First-principles data

PET-OMat-S (machine-learned potential) gives Ta2NbCN2 (space group Pm) an atomic volume of 11.8 A^3/atom.
PET-MAD-S 1.6 (machine-learned potential) gives tetragonal ordered Zr0.2Ti0.8N (space group I4/m) (uniaxial strain ∥ [100]: +1.2%) an atomic volume of 10.2 A^3/atom.
Experimentally, InAs (P63mc) has a = 4.274 Å (wurtzite). Experimentally, InAs (zincblende, F-43m) has a density of 5.667 g/cm³. PBEsol gives wurtzite indium(III) arsenide a D_calc of 5.588 g/cm³, an average nearest-neighbour interatomic distance of 2.634 angstrom, a lattice constant a of 4.295 angstrom, a cell length c of 7.058 angstrom and an average As-site bond length (4 nearest neighbors) of 2.636 angstrom.
MACE-MPA-0 (machine-learned potential) predicts that Co2NiSi6 (space group I4/mmm) (+2% uniaxial strain along [100]) has a lowest q = 0 optical phonon frequency ν_opt (minus sign if imaginary) of 128.3 cm⁻¹.
PET-OMAD-S (machine-learned potential) gives tetragonal Nb6PtPd (space group P4/mmm) an atomic volume of 16.8 A^3/atom.
r2SCAN predicts that Ti4PtNi3Si4 (space group Pm) has an average Pt-site bond length (12 nearest neighbors) of 2.690 angstrom.
r²SCAN+D3(BJ)+SOC gives SnZrNb2S8 (space group P3m1) (+1.6% biaxial strain in the (0001) plane) an average DOS within approximately ±0.4 eV of the Fermi level of 0.357 states/eV per atom.
PBEsol predicts that HfZrSi2S8 (space group I-4m2) has a calculated minimum direct band gap of 1.745 eV.
MEAM (force field) gives orthorhombic Mn2CoNi (space group Pmmm) ((001) biaxial strain, ε_∥ = -1.5%, ε_⊥ = 0) an energy relative to the unstrained structure of 6.556 meV atom⁻¹ and a mean in-plane stress (negative in compression) of -6.290 GPa.
PBEsol gives Ag2CuAl (space group P3m1) (+0.8% uniaxial strain along [11-20]) a mean ε_trans of -0.262 %.
HSE06@PBE gives orthorhombic Cd3ZnTe2Se2 (space group Amm2) a calculated minimum direct band gap of 1.176 eV.
Measurements on Bi2Se3 (R-3m) find a Young's modulus of 70 GPa (film, on c-plane sapphire, approximate, Berkovich nanoindentation). PBE+D3(BJ) gives rhombohedral Bi2Se3 (space group R-3m) a G_H of 24.16 GPa, a Hill-averaged Young's modulus of 60.15 GPa, a C11 of 87.12 GPa, a C12 of 23.67 GPa and a C13 of 25.25 GPa.
PBE gives monoclinic IrAl3 (space group C2/m) an enthalpy of formation of -0.46 eV per atom.
When PtAs2 (Pa-3) is measured, the volume is 17.70 Å³/atom (diffraction). MACE-MPA-0 (machine-learned potential) gives sperrylite (platinum diarsenide) an atomic volume of 18.4 A^3/atom.
rev-vdW-DF2 gives CrVO3 (space group R3c) (remark: doubtful: it includes the strain energy of another functional's geometry) an enthalpy of formation of -2.22 eV per atom.
revTPSS predicts that orthorhombic RuGe2 (space group Cmce) has an average DOS within approximately ±0.4 eV of the Fermi level of 0.586 states/eV per atom.